| compound | space group | case | method | result | expt. |
|---|---|---|---|---|---|
| Cu2ClBr | P3m1 | - | DFT-PBEsol | lowest q = 0 optical phonon frequency ν_opt (minus sign if imaginary) 32.03 cm⁻¹ | - |
| Na₃As | Fm3̄m | - | MACE-MPA-0 (machine-learned potential) | lowest q = 0 optical phonon frequency ν_opt (minus sign if imaginary) 94.32 cm⁻¹ | - |
| In2NiAg | F-43m | - | PET-OMat-S (machine-learned potential) | lowest q = 0 optical phonon frequency ν_opt (minus sign if imaginary) 50.62 cm⁻¹ | - |
| SnS₂ | Fd3̄m | uniaxially strained by +1% along [110] | DFT-r2SCAN | lowest q = 0 optical phonon frequency ν_opt (minus sign if imaginary) 63.26 cm⁻¹; relative permittivity εr (electronic contribution, averaged over directions) 6.363; direction-averaged n(0) 2.522 | unstrained SnS2 (CdI2 type, P-3m1): refractive index 2.72 (single crystal, at 2100 nm, in the basal plane, 300 K, reflectivity); unstrained SnS2 (P-3m1): electronic permittivity 7.6 (in the basal plane) |
| Ag₃AuCl₄ | P4̄3m | - | GFN1-xTB (tight binding) | lowest q = 0 optical phonon frequency ν_opt (minus sign if imaginary) 33.90 cm⁻¹ | - |
| Ta2O5 | Cmmm | -2% uniaxial strain along [010] | DFT (LDA) | lowest q = 0 optical phonon frequency ν_opt (minus sign if imaginary) -29.93 cm⁻¹ | - |
| Th₂SbN₂ | I4/mmm | (001) in-plane biaxial strain of -2% | DFT-r2SCAN | lowest q = 0 optical phonon frequency ν_opt (minus sign if imaginary) 68.07 cm⁻¹ | - |
| Cs₂HF | R3̄m | uniaxially strained by +2.4% along [0001] | PET-OMAD-S+D3(BJ) (machine-learned potential) | lowest q = 0 optical phonon frequency ν_opt (minus sign if imaginary) 41.69 cm⁻¹ | - |
| ZrNb₄VN₆ | P3m1 | - | PET-OMat-S (machine-learned potential) | lowest q = 0 optical phonon frequency ν_opt (minus sign if imaginary) 74.96 cm⁻¹ | - |
| SrFCl | P6₃/mmc | in the SrFBr lattice | DFT-PBEsol | lowest q = 0 optical phonon frequency ν_opt (minus sign if imaginary) 26.61 cm⁻¹ | - |
| NaCu2 | Fd-3m | on the lattice of NaAg2 | DFT-PBEsol | lowest q = 0 optical phonon frequency ν_opt (minus sign if imaginary) 39.55 cm⁻¹ | - |
| trigonal Te | P3₁21 | - | DFT (LDA) | lowest q = 0 optical phonon frequency ν_opt (minus sign if imaginary) 79.70 cm⁻¹ | - |
| ZnHfP2 | R3m | at 4 GPa | PET-MAD-S 1.6 (machine-learned potential) | lowest q = 0 optical phonon frequency ν_opt (minus sign if imaginary) 42.42 cm⁻¹ | - |
| ScAlO₃ | Pm3̄m | - | DFT-PBEsol | lowest q = 0 optical phonon frequency ν_opt (minus sign if imaginary) -249.1 cm⁻¹ | - |
| BaMg₂Bi₂ | P3̄m1 | uniaxial ε_[0001] = +2.4%, ε⊥ = 0 | PET-OMat-S (machine-learned potential) | lowest q = 0 optical phonon frequency ν_opt (minus sign if imaginary) 45.57 cm⁻¹ | - |
| Au₂PdAg | F4̄3m | - | DFT-PBE | lowest q = 0 optical phonon frequency ν_opt (minus sign if imaginary) 96.06 cm⁻¹ | - |
| HfVN₂ | P4/mmm | - | DFT-PBEsol | lowest q = 0 optical phonon frequency ν_opt (minus sign if imaginary) 143.9 cm⁻¹ | - |
| A15 V3As | Pm-3n | +1.5% biaxial strain in the (110) plane, other dimensions held | DFT-PBE | lowest q = 0 optical phonon frequency ν_opt (minus sign if imaginary) 136.4 cm⁻¹ | - |
| Al2NP | P3m1 | +2% biaxial strain in the (11-20) plane | DFT-PBE | lowest q = 0 optical phonon frequency ν_opt (minus sign if imaginary) 150.0 cm⁻¹ | - |
| anatase-type ZrO₂ | I4₁/amd | - | DFT-r2SCAN | lowest q = 0 optical phonon frequency ν_opt (minus sign if imaginary) 133.0 cm⁻¹; relative permittivity εr (electronic contribution, averaged over directions) 4.122; direction-averaged n(0) 2.030; birefringence (ne − no) -0.037 | ZrO2 (phase not stated): electronic permittivity 4.8 (refractive index squared), refractive index 2.1 (at 633 nm), size of the birefringence 0.07 |
| TaSbSe5 | I4mm | - | MACE-MPA-0 (machine-learned potential) | lowest q = 0 optical phonon frequency ν_opt (minus sign if imaginary) -40.57 cm⁻¹ | - |
| MoTe₂ | - | ultrathin sheet, uniaxial strain of +1.6% in the sheet plane, transverse to the shortest primitive vector, no Poisson relaxation | Stillinger-Weber (force field) | lowest q = 0 optical phonon frequency ν_opt (minus sign if imaginary) 116.8 cm⁻¹ | - |
| GeScSbTe₄ | I4̄m2 | - | PET-OMat-S (machine-learned potential) | lowest q = 0 optical phonon frequency ν_opt (minus sign if imaginary) -105.6 cm⁻¹ | - |
| Nb₈Ni₂SiSb | P422 | - | PET-OMat-S (machine-learned potential) | lowest q = 0 optical phonon frequency ν_opt (minus sign if imaginary) 91.31 cm⁻¹ | - |